Computed values

| Crystal | Symmetry | Case | Theory | Atomic volume [Å3/atom] | measured |
|---|---|---|---|---|---|
| cubic scandium aluminum boride Sc₃AlB | Pm-3m | - | r2SCAN meta-GGA | 20.0 | - |
| double perovskite MoO₆Sr₂Zn | I4/m | - | r²SCAN+rVV10 | 12.3 | volume 12.46 Å³/atom (diffraction) |
| monoclinic samarium cobalt carbide SmCoC₂ | Cc | - | r²SCAN+rVV10 | 12.4 | - |
| Sr7Cu8NiO16 | Cm | - | r²SCAN+U | 12.9 | - |
| monoclinic lutetium molybdenum oxide LuMoO₄ | C2/c | - | r2SCAN meta-GGA | 11.7 | - |
| tetragonal As₃SeY₄ | I4/mmm | - | r2SCAN meta-GGA | 24.4 | - |
| monoclinic Ag₄CdS₇Si₂ | Cc | - | HSE06 hybrid DFT | 22.1 | - |
| orthorhombic O₃PbSr | Pnma | NSP calculation | r2SCAN meta-GGA | 14.8 | O3PbSr (Pnma): volume 14.54 Å³/atom (diffraction) |
| Bi₂Ir₂O₇ pyrochlore | - | - | DFT (PBEsol) | 12.4 | - |
| CuAu-ordered GaInSb₂ | P-4m2 | - | r²SCAN+rVV10 | 31.5 | - |
| trigonal calcium gallium selenide Ca₂Ga₂Se₅ | P-3m1 | - | r²SCAN+rVV10 | 25.8 | - |
| orthorhombic La₁₁Ni₄Ag₉ intermetallic | Cmmm | - | r²SCAN+rVV10 | 24.4 | - |
| Pd2AgBi | Fm-3m | - | r2SCAN meta-GGA | 18.3 | - |
| tetragonal La₂Pd₂In intermetallic | P4/mbm | - | r2SCAN meta-GGA | 24.9 | - |
| orthorhombic manganese cobalt boride Mn₂CoB₂ | Cmmm | - | r2SCAN meta-GGA | 9.2 | - |
| triclinic La₃₆O₇₂TeW₅ | P-1 | - | r2SCAN meta-GGA | 16.1 | - |
| orthorhombic Ti₂NbAl intermetallic | Cmcm | - | r2SCAN meta-GGA | 16.8 | - |
| VAg20Au15 | Pmm2 | - | r2SCAN meta-GGA | 17.3 | - |
| monoclinic Cd₇Cu₁₆MgS₃₂Si₈ | Cm | - | HSE06 hybrid DFT | 19.4 | - |
| rhombohedral mercury indium sulfide Hg₃In₂S₆ | R3 | - | r2SCAN meta-GGA | 26.4 | - |
| Pu2In | P63/mmc | - | r2SCAN meta-GGA | 28.0 | - |
| monoclinic GeSe₃Si | P2₁/c | - | rev-vdW-DF2 | 26.3 | - |
| monoclinic F₁₄Nb₂Se | P2₁/c | - | r²SCAN+rVV10 | 15.4 | volume 16.63 Å³/atom (diffraction) |
| half-Heusler NiSnTi | - | - | r2SCAN meta-GGA | 17.2 | volume 17.44 Å³/atom (diffraction) |
| orthorhombic rhodium antimonide RhSb | Pnma | - | r²SCAN+rVV10 | 18.5 | volume 18.23 Å³/atom (diffraction) |
| monoclinic scandium hafnium carbide Sc₅HfC₄ | C2/m | - | r²SCAN+rVV10 | 15.4 | - |
| hexagonal titanium phosphide TiP | P6₃/mmc | - | r²SCAN+rVV10 | 15.4 | - |
| orthorhombic LiRu₃Al₄ intermetallic | Pmmm | - | r2SCAN meta-GGA | 13.4 | - |
| monoclinic In₃₁MoS₃₂Te₁₆ | Cm | - | r²SCAN+rVV10 | 30.7 | - |
| tetragonal GeMoSi | P4/nmm | - | r2SCAN meta-GGA | 15.0 | - |
| tetragonal barium gadolinium tantalum oxide Ba₂GdTaO₆ | I4/m | - | r2SCAN meta-GGA | 15.4 | - |
| orthorhombic Cd₄SSe₃ | Pmn2₁ | - | r²SCAN+rVV10 | 27.5 | - |